Calculations on Ag3 O8 P2 Sc1 in C2/m with r2SCAN+rVV10 yield a calculated band gap of 2.10 eV. Calculations on Co1 Gd7 O16 Sc8 in R-3m with HSE06 yield a calculated band gap of 0.00 eV. With HSE06, we obtain for La1 O6 Pt1 Sb1 in P312 a calculated band gap of 4.16 eV. With r2SCAN0, we obtain for B1 O28 P1 Si6 Y8 in Cm (no spin) a calculated band gap of 7.05 eV. With HSE06 with spin-orbit coupling, we obtain for bismuth germanate in I-43d a calculated band gap of 4.54 eV. As measured, Bi4Ge3O12 (I-43d) has a band gap of 4.1 eV (eulytite, 298 K, approximate). Calculations on Ag8Ga8TeSe7S8 in P1 with r2SCANh yield a calculated band gap of 1.79 eV. Calculations on S5 Sb2 Te1 in Pmmn with HSE06 yield a calculated band gap of 0.81 eV. Calculations on Zn2PN3 in Cmc21 with HSE06 yield a calculated band gap of 4.23 eV. In the lab, Zn2PN3 (Cmc21) shows a band gap of 4.2 eV (powder, N K-edge X-ray emission and absorption spectroscopy). With DD-r2SCANH, we obtain for moganite (silica) a calculated band gap of 10.53 eV. As measured, SiO2 (phase not stated) has a band gap of 9.0 eV (indirect). Calculations on CuSn2Sb3 in Cc with r2SCAN+rVV10 yield a calculated band gap of 0.00 eV. With HSEsol, we obtain for Rb16K7TlRh8Cl48 in P-3m1 a calculated band gap of 3.23 eV. Calculations on Cd2Ta2O7 in C2/m with HSE06 yield a calculated band gap of 4.83 eV. In the lab, Cd2Ta2O7 (Fd-3m) shows a band gap of 3.35 eV.